Simulation summary

Within LDA, GaN is found to have a calculated lowest direct band-gap energy E_dir of 2.129 eV. Measurements on it find a band gap of 3.4 eV (bulk).

Within GGA-PBE, NaLiMo2O4 [C2/m] (remark: doubtful) is found to have a near-Fermi-level density of states (DOS, window half-width ≈ 0.2 eV) of 0.113 states/eV per atom.

Within r²SCAN, Ni4GeSi3 [R3] (-1% biaxial strain in the (0001) plane) is found to have a near-Fermi-level density of states (DOS, window half-width ≈ 0.2 eV) of 0.337 states/eV per atom.

Within GFN1-xTB (tight binding), MoWS₂Se₂ [P-6m2] (+1% strain applied along the [1-100] axis) is found to have a total energy per atom referenced to zero strain of 0.873 meV per atom and a longitudinal stress in uniaxial tension (+) or compression (−) of 1.531 GPa.

Within GGA-PBEsol, PbMg4SeTe4 [R3m] (remark: doubtful) is found to have a directional harmonic mean hole mass ⟨1/m_h*⟩⁻¹ of 1.017 mₑ.

4H-SiC (+2% strain applied along the [0001] axis) was studied in GGA-PBE, where its directional harmonic mean hole mass ⟨1/m_h*⟩⁻¹ equals 0.683 mₑ, its total energy per atom referenced to zero strain equals 6.648 meV per atom and its longitudinal stress in uniaxial tension (+) or compression (−) equals 10.03 GPa. Measurements on unstrained SiC (4H, P63mc) find a hole mass of 1 m_e (density-of-states).

Sn₂PbAu₂Zn [R3m] was studied in MACE-MPA-0 (machine-learned potential), where its arithmetic mean of the Voigt and Reuss shear moduli equals 9.29 GPa, its VRH Young's modulus equals 26.25 GPa, its single-crystal elastic constant C11 equals 70.31 GPa, its single-crystal elastic constant C12 equals 48.34 GPa, its single-crystal elastic constant C13 equals 44.01 GPa and its single-crystal elastic constant C33 equals 51.43 GPa.

An isolated sheet of HfTe₂I₂ was studied in GGA-PBEsol, where its CBM depth below vacuum equals 4.2 eV.

Sn₂MgO₅ [Cmcm] was studied in GGA-PBE (remark: doubtful), where its directional harmonic mean hole mass ⟨1/m_h*⟩⁻¹ equals 1.647 mₑ.

Within PET-OMat-S (machine-learned potential), Mn₂NiS₄ [Fd-3m] is found to have a cell volume per atom of 16 Å³ per atom.

Bi₂Na₃ [C2/c] (-2.4% strain applied along the [100] axis) was studied in GGA-PBEsol, where its longest Na–X distance (X = first-shell neighbor) equals 4.039 Å and its mean lateral strain ε_lat equals 0.757 %.

Within PBE+U, In₆Ag₆Gd [C2/m] is found to have a lattice parameter along the a axis of 13.81 Å, a b-axis lattice constant of 5.846 Å, a unit cell dimension c of 9.695 Å and a β (conventional cell) of 134.2 deg.

An isolated sheet of BiSb₃Se₂Te₄ (isotropic in-plane strain of +0.5%) was studied in GGA-PBE, where its calculated band gap equals 0.6 eV.

Within GGA-PBEsol, TlP [Pm-3m] is found to have a near-Fermi-level density of states (DOS, window half-width ≈ 0.2 eV) of 0.606 states/eV per atom.

PtZrS₄ [P2/m] ((100) biaxial strain, ε = -3%) was studied in PBE+D3(BJ), where its longest Pt–X distance (X = first-shell neighbor) equals 2.444 Å and its out-of-plane strain normal to (100) equals 2.426 %.

Within MS2, Sn₅S₂SeTe₂ [I4mm] (same cell size and shape as Pb₅S₂SeTe₂) is found to have a calculated band gap of 0.4 eV.

GaInScBN₄ [P2/m] was studied in GGA-PBEsol, where its directional harmonic mean hole mass ⟨1/m_h*⟩⁻¹ equals 0.739 mₑ, its arithmetic mean of the Voigt and Reuss shear moduli equals 48.56 GPa and its VRH Young's modulus equals 127.5 GPa.

TiHfSr₂O₆ [I4/m] ((001) biaxial strain, ε = +2.4%) was studied in PET-OMat-S (machine-learned potential), where its cell volume per atom equals 14 Å³ per atom.

Mg₃HgS₂Se₂ [P3m1] was studied in SevenNet-0 (machine-learned potential), where its single-crystal elastic constant C44 equals 12.51 GPa, its Hill-averaged Poisson ratio equals 0.353, its longitudinal wave velocity of the polycrystalline aggregate equals 4.137 km/s, its polycrystalline transverse sound velocity equals 1.969 km/s and its θ_D from the mean sound velocity equals 222.4 K.

PbGeTi₂O₆ [P4/mmm] was studied in GGA-PBEsol (remark: doubtful), where its electron effective mass equals 0.64 mₑ.

K2CaC2O6 [R-3m] (-1.5% biaxial strain in the (0001) plane) was studied in LDA, where its cell volume per atom equals 13 Å³ per atom. When unstrained K2CaC2O6 (R-3m) is measured, the volume is 13.80 Å³/atom (diffraction).

GaInAsSb [Pmm2] (under biaxial strain of +1.5% in the (010) plane, other dimensions fixed) was studied in r²SCAN, where its total energy per atom referenced to zero strain equals 4.901 meV per atom and its average of the two in-plane principal stresses (tension taken as positive) equals 1.832 GPa.

Within revPBE, BeBaTe₂ [R-3m] is found to have a cell volume per atom of 32 Å³ per atom.

Within GGA-PBEsol, Pd₂Ca₂Ge [Fdd2] (under biaxial strain of +1% in the (100) plane, other dimensions fixed) is found to have a calculated band gap of 0.0 eV.